Calculated properties

[PBEsol] LiCuS [#194], biaxially strained by +2% in the (0001) plane: directional harmonic mean hole mass ⟨1/m_h*⟩⁻¹ = 0.252 m_0
[PBEsol] Cu2ZrPd [P4/mmm]: near-Fermi-level density of states (DOS, window half-width ≈ 0.2 eV) = 0.800 states/eV per atom, average Fermi velocity = 3.558 10⁵ m/s
[SevenNet-l3i5 (machine-learned potential)] L12 Ni3Pd: E_form = 0.02 eV atom⁻¹
[PBE] CoPtNi [#44], biaxially strained by +1% in the (001) plane: distance from platinum to the furthest atom in its first coordination sphere = 2.679 Å, strain perpendicular to the (001) plane = -0.804 %
[revPBE] SrCoOS [#47] (remark: doubtful): spin polarisation of the electronic states near the Fermi level = -80.14 %, maximum local spin moment = 1.870 Bohr magnetons
[PBE] MnFe2Co2Ni7 [#38], biaxially strained by -3.6% in the (001) plane: net magnetic moment μ = 1.32 μB/atom
[rev-vdW-DF2] AgLiTa2S6 [#65], 3 GPa: atomic volume = 19.4 A^3/atom
[GW (G₀W₀@PBE)] LuF3 [#164], 4 GPa (remark: doubtful): calculated minimum direct energy gap = 7.472 eV
[LDA] Nb2Si3C5 [R3m], at 4 GPa: near-Fermi-level density of states (DOS, window half-width ≈ 0.2 eV) = 0.244 states/eV per atom
[PBE] inverse trirutile Cr2WO6 [P42/mnm], spins ferromagnetic: calculated band gap E_g = 0.00 eV
[PBE] MgCdZn2O4 [Cm], +2% biaxial strain in the (001) plane: electron effective mass = 0.16 m_0
[SevenNet-l3i5 (machine-learned potential)] Rb2KInF6 [#225], biaxially strained by +1.2% in the (001) plane: atomic volume = 20.6 A^3/atom; vs experiment: unstrained Rb2KInF6 (Fm-3m): volume 18.78 Å³/atom (298 K, diffraction)
[Stillinger-Weber (force field)] Zn2SSe [#156]: atomic volume = 21.3 A^3/atom
[PBEsol] NbSeTe, free-standing 2D crystal (remark: doubtful): WF = 5.28 eV
[PBEsol] Ge2SSe3 [#5], biaxially strained by -1.2% in the (001) plane: electron effective mass = 0.52 m_0
[PET-OMAD-S (machine-learned potential)] Ga3AlSb4 [#160]: atomic volume = 28.7 A^3/atom
[PBEsol+D3(BJ)] CaZn2P2 [#164], biaxially strained by +1% in the (0001) plane: atomic volume = 18.1 A^3/atom; vs experiment: unstrained CaZn2P2 (P-3m1): volume 19.31 Å³/atom (diffraction)
[r2SCAN] TiZrO4 [#115]: E_form = -3.41 eV atom⁻¹; vs experiment: TiZrO4 (Pbcn): formation enthalpy -2024.1 kJ/mol (298 K)
[PET-OMat-S (machine-learned potential)] L11 NiCu [R-3m], +3% uniaxial strain along [0001], other dimensions held: E(ε) − E(0) = 9.429 meV per atom, uniaxial stress (tension positive) = 8.698 GPa
[PBE] hexagonal Mg2Ni: near-Fermi-level density of states (DOS, window half-width ≈ 0.4 eV) = 0.497 states/eV per atom
[PBE] Bi3Sb [Cm]: atomic volume = 35.6 A^3/atom
[PBE] Ag3Cu3Sn2 [#6], +1% [001] uniaxial strain: length of lattice vector a = 5.059 Å, b lattice parameter = 4.607 Å, c = 5.885 Å, ρ_calc = 9.103 g/cc, average nearest-neighbour interatomic distance = 2.794 Å, minimum distance from Ag to its nearest neighbors = 2.742 Å
[PBEsol] MgW [#65], biaxially strained by -0.75% in the (001) plane: min. optical phonon freq. at Γ (imag. as negative) = 111.1 1/cm
[MS2] rock-salt GeS, 7.5 GPa: atomic volume = 17.8 A^3/atom; vs experiment: GeS (Pnma) at ambient pressure: volume 20.48 Å³/atom (diffraction)
[PBE] K4SnS4 [#215], under biaxial strain of +1.5% in the (001) plane, other dimensions fixed: electron effective mass = 0.41 m_0
[r2SCAN] K2TaSbO6 [#123], +2% [110] uniaxial strain: length of lattice vector a = 4.011 Å, c = 7.918 Å, ρ_calc = 6.219 g/cc, average nearest-neighbour interatomic distance = 2.152 Å, minimum distance from O to its nearest neighbors = 1.974 Å, distance from oxygen to the furthest atom in its first coordination sphere = 2.006 Å
[PBE] Hf4NbN5 [I4/mmm]: E_form = -1.72 eV atom⁻¹
[PBE] PbGe3 [#186], keeping the SnGe3 lattice: near-Fermi-level density of states (DOS, window half-width ≈ 0.2 eV) = 0.153 states/eV per atom
[r2SCAN] VAlO3 [R3c], no spin: near-Fermi-level density of states (DOS, window half-width ≈ 0.2 eV) = 0.969 states/eV per atom
[PBEsol] CdZnS2 [#8], -0.5% [001] uniaxial strain: calculated band gap E_g = 1.39 eV
[PBEsol] Sc2CO [#166]: E_form = -1.99 eV atom⁻¹
[PBE0] In2GaAl2As5 [#160], biaxially strained by -3% in the (11-20) plane: calculated band gap E_g = 1.65 eV